DFT results

[HSE06+D3] fcc argon [Fm-3m]: volume = 42.6 Å³/atom
[r2SCAN] CaNi2Sb2 [P4/nmm]: volume = 19.7 Å³/atom
[r2SCAN] palmierite-type barium orthovanadate: volume = 15.9 Å³/atom [experimental value: volume = 15.70 Å³/atom (diffraction)]
[SOGGA11] tetragonal Ga1 In4 N5 [I-4], -1.2% biaxial strain in the (001) plane: volume = 14.6 Å³/atom
[PET-OMAD-S (machine-learned potential)] rhombohedral Cd5 Mg1 Te7 Zn1 [R3m], +2% uniaxial strain along [11-20]: volume = 33.4 Å³/atom
[r2SCAN] tetragonal Cr2 Ga1 Ta1 [P4/mmm]: volume = 14.4 Å³/atom
[SevenNet-0+D3(BJ) (machine-learned potential)] triclinic C4H8N3O4P [P1], at 1.5 GPa: volume = 8.9 Å³/atom [experimental value: C4H8N3O4P (P1) at ambient pressure: volume = 9.61 Å³/atom (293 K, diffraction)]
[PBEsol] orthorhombic Cu2 Si1 Sr1 Te4 [I222]: volume = 27.6 Å³/atom
[PET-OMat-S (machine-learned potential)] alpha-PbF2 [Pnma]: volume = 16.9 Å³/atom [experimental value: volume = 15.91 Å³/atom (diffraction)]
[HSE06] fluorite-type PtSn2 [Fm-3m]: volume = 22.5 Å³/atom [experimental value: volume = 22.25 Å³/atom (diffraction)]
[LDA] orthorhombic HZO [Cmmm]: volume = 12.3 Å³/atom
[PBEsol] rhombohedral C2 Si1 Ti1 [R3m], R3m order with 25% unlike pairs: volume = 11.6 Å³/atom
[GFN1-xTB (tight binding)] PbTe [Pm-3m], at 3 GPa: volume = 24.9 Å³/atom [experimental value: PbTe (Fm-3m) at ambient pressure: volume = 33.90 Å³/atom (diffraction)]
[MS2] Sc2ZrPd [P4/mmm]: volume = 20.6 Å³/atom
[PBEsol] hexagonal Al2 Ga1 Ge1 La2 [P-6m2]: volume = 23.3 Å³/atom
[PBEsol] La2Ni4InSi3 [P-4m2], -4.5% uniaxial strain along [100]: volume = 16.4 Å³/atom